Within LAK, UAs2 [P4/nmm] is found to have an atomic volume of 23.3 Å3/atom. When it is measured, the volume is 21.15 Å³/atom (diffraction). Within r2SCAN+rVV10, antiferroelectric orthorhombic HfO3Pb is found to have a C33 of 270 GPa, a C44 of 78.7 GPa and a C66 of 88.6 GPa.